{"formula": "rhombohedral ordered Cd0.5Mg0.5S", "sg": "No. 160", "xc": "DD-r2SCANH", "calculated direct gap Eg,dir [eV]": 3.585}
{"formula": "trigonal GeInSbSe", "sg": "No. 156", "xc": "r2SCAN+D3(BJ)", "remark": "doubtful: two programs disagree under rev-vdW-DF2", "unit-cell parameter c [angstrom]": 8.238}
{"formula": "trigonal NaLi2AcP2", "sg": "No. 164", "case": "-4.5% biaxial strain parallel to (0001)", "xc": "MACE-MPA-0 (machine-learned potential)", "cell volume per atom [Å³ per atom]": 19.7}
{"formula": "tetragonal PtPdSi4", "sg": "No. 123", "xc": "PET-OMAD-S (machine-learned potential)", "lowest optical-branch frequency at the BZ center (negative for an imaginary mode) [cm⁻¹]": 101.2}
{"formula": "tetragonal Ti3MoRu2", "sg": "No. 123", "xc": "PET-OMat-S (machine-learned potential)", "bulk modulus K [GPa]": 195}
{"formula": "tetragonal ordered Ta0.5Nb0.5Rh2Al3", "sg": "No. 139", "xc": "HSE06", "average DOS within approximately ±0.4 eV of the Fermi level [states/eV per atom]": 0.275, "ω_max(Γ) of the simulation cell [cm⁻¹]": 415.2, "mixing enthalpy with respect to P4/mmm NbRh2Al3 and P4/mmm TaRh2Al3 [meV per atom]": 2.333}
{"formula": "Ce2AuZnSi2", "sg": "P-6m2", "xc": "WC", "average DOS within approximately ±0.2 eV of the Fermi level [states/eV per atom]": 2.470, "spin polarization ratio near the Fermi energy [%]": 46.17, "max. atomic spin moment ms [Bohr magnetons]": 0.534}
{"formula": "monoclinic Ag2CdGeTe3Se", "sg": "No. 8", "xc": "PBE0", "calculated band gap [eV]": 1.15}
{"formula": "In", "sg": "I4/mmm", "experiment": "plasma energy = 10.9 eV (unrestricted Drude plus two-Lorentz fit)", "xc": "PBEsol", "average DOS within approximately ±0.2 eV of the Fermi level [states/eV per atom]": 0.410, "average band velocity magnitude at EF [10⁵ m/s]": 16.08, "ħω_p (directional average) [eV]": 10.56, "free-carrier plasma energy in the ab plane [eV]": 10.53, "Drude ħω_p (c-axis component) [eV]": 10.64, "ρ × λ (directional average) [10⁻¹⁶ Ω m²]": 7.201}
{"formula": "1T-SnSe2", "sg": "P-3m1", "case": "+3% biaxial strain in the (0001) plane", "experiment": "unstrained SnSe2 (1T layered hexagonal (trigonal), P-3m1): band gap = 1.0 eV (optical absorption)", "xc": "GW (G₀W₀@HSE06)", "calculated band gap [eV]": 1.20}
{"formula": "wurtzite aluminum antimonide", "experiment": "AlSb (F-43m): formation enthalpy = -50.2 kJ/mol", "xc": "PBEsol", "formation enthalpy [eV per atom]": -0.11}
{"formula": "tetragonal La4Fe2Zn2BC", "sg": "No. 139", "xc": "r2SCAN", "average DOS within approximately ±0.2 eV of the Fermi level [states/eV per atom]": 0.722, "spin polarization ratio near the Fermi energy [%]": -8.56, "max. atomic spin moment ms [Bohr magnetons]": 2.405}
{"formula": "orthorhombic ordered Ga1.5Al0.5PN", "sg": "No. 38", "xc": "PET-OMat-S (machine-learned potential)", "remark": "without LO-TO splitting", "highest phonon wavenumber at q = 0 (without LO–TO splitting) [cm⁻¹]": 531}
{"formula": "GeSi10C", "sg": "P3m1", "case": "+1.5% biaxial strain in the (11-20) plane", "xc": "PBEsol", "cell volume per atom [Å³ per atom]": 19.0}
{"formula": "tetragonal Cr8Al3B", "sg": "No. 89", "case": "in the unit cell of W8Al3B", "xc": "MACE-MPA-0 (machine-learned potential)", "remark": "without LO-TO splitting", "highest phonon wavenumber at q = 0 (without LO–TO splitting) [cm⁻¹]": 434}
{"formula": "tetragonal CuAlSnTe4", "sg": "No. 82", "xc": "r2SCAN", "formation enthalpy [eV per atom]": -0.32}
{"formula": "trigonal barium zincate (BaZnO2)", "sg": "No. 152", "case": "uniaxial ε_[1-100] = -3%, ε⊥ = 0", "xc": "LDA", "calculated band gap [eV]": 2.39}
{"formula": "Hf2TaZr3N6", "sg": "R32", "xc": "HSE12+SOC", "average DOS within approximately ±0.4 eV of the Fermi level [states/eV per atom]": 0.221}
{"formula": "cubic Lu4NO3", "sg": "No. 221", "xc": "HSE12s+SOC", "average DOS within approximately ±0.2 eV of the Fermi level [states/eV per atom]": 0.234}
{"formula": "cubic TiMnIrSn", "sg": "No. 216", "xc": "HSE06", "calculated direct gap Eg,dir [eV]": 1.821}
{"formula": "hexagonal MgCu5", "sg": "No. 191", "xc": "HISS+SOC", "average DOS within approximately ±0.2 eV of the Fermi level [states/eV per atom]": 0.246}
{"formula": "trigonal Ga2Al2N3Sb", "sg": "No. 156", "case": "P = 5 GPa", "xc": "r2SCAN", "average DOS within approximately ±0.2 eV of the Fermi level [states/eV per atom]": 0.133}
{"formula": "hexagonal niobium diselenide (NbSe2)", "sg": "No. 194", "experiment": "NbSe2 (P-6m2): volume = 22.24 Å³/atom (diffraction)", "xc": "SCAN+rVV10", "cell volume per atom [Å³ per atom]": 21.9}
{"formula": "monoclinic ordered CdS0.75Te0.25", "sg": "No. 8", "xc": "PBEsol", "directionally averaged hole effective mass (harmonic mean) [m₀]": 0.218, "G_VRH [GPa]": 15.63, "Young's modulus (Voigt–Reuss–Hill average) [GPa]": 42.74, "polycrystalline Poisson's ratio ν (Hill average)": 0.367, "vL (polycrystal) [km/s]": 3.780}